Simulation summary

Within r²SCAN, Ni3In2Sb in P3m1 is found to have a mass density of 8.54 g/cm³, a cohesive energy per atom of 3.74 eV/atom and a N(E_F) of 0.438 per eV per atom. Within r²SCAN, a (311)-oriented Ti3VRe2O surface in Fd-3m is found to have a specific surface energy of 2.76 J m-2. a (001)-oriented MnPt4 surface in C2/m was studied in RPBE, where its DFT-RPBE adsorption energy E_ads of H equals -0.23 eV. Y3CuSnS7 in P6_3 was studied in HSE06, where its calculated minimum vertical gap between the valence and conduction bands equals 2.55 eV and its calculated E_g^SOC equals 2.55 eV. a (001)-oriented MnSn surface in Pnma was studied in r²SCAN, where its E_vac − E_F equals 4.14 eV. MgGa3Ru4(BO3)8 in R-3 was studied in r²SCAN, where its mass density equals 5.14 g/cm³, its formation energy ΔE_cp relative to the most competing phases equals 46 meV per atom, its cohesive energy per atom equals 5.92 eV/atom and its N(E_F) equals 0.17 per eV per atom. Within r²SCAN, Y5Co3 in Cmcm is found to have a mean atomic volume of 23.9 Å³ per atom. Within the study of doping limits (r2SCAN+rVV10, against HSE06's band edges), K4Sn3GeO6 in R3 is found to have a p-type Fermi-level pinning energy above the valence-band maximum of -1.04 eV and an n-type pinning energy below the CBM of 0.00 eV. Ca4TeS3 in P21/m was studied in r2SCAN+rVV10, where its mass density equals 3.20 g/cm³, its formation energy ΔE_cp relative to the most competing phases equals 45 meV per atom and its cohesive energy per atom equals 4.87 eV/atom. Within r2SCAN+rVV10, Cr2ZrTe4 in Cm is found to have a maximum local magnetic moment of 3.74 μB, a saturation magnetic polarisation J_s of 0.50 T, a Fermi-level spin polarization magnitude of 57 % and an energy change from FM to the most stable non-FM ordering of 42 meV per magnetic atom. Within r²SCAN, Co9Ga8Sn2 in P4/mmm is found to have a mass density of 9.05 g/cm³, a cohesive energy per atom of 3.89 eV/atom and a N(E_F) of 0.297 per eV per atom. La3AlO6 in Cmc2_1 was studied in GW (G₀W₀@r2SCAN), where its calculated E_g equals 6.85 eV. Within LDA, Ag in P-3m1 is found to have a mean atomic volume of 17.4 Å³ per atom. When Ag (Fm-3m) is measured, the volume is 16.87 Å³/atom (diffraction). Within r²SCAN, KSrSc6Au8Ge8 in P31m is found to have a compression modulus of 81 GPa. Within HSE06, Pb2ZrO4 in P4_2/mbc is found to have a mean atomic volume of 18.4 Å³ per atom. Ba2WRe2O12 in P-1 was studied in r²SCAN, where its shear modulus equals 11 GPa and its modulus of elasticity in tension equals 28 GPa.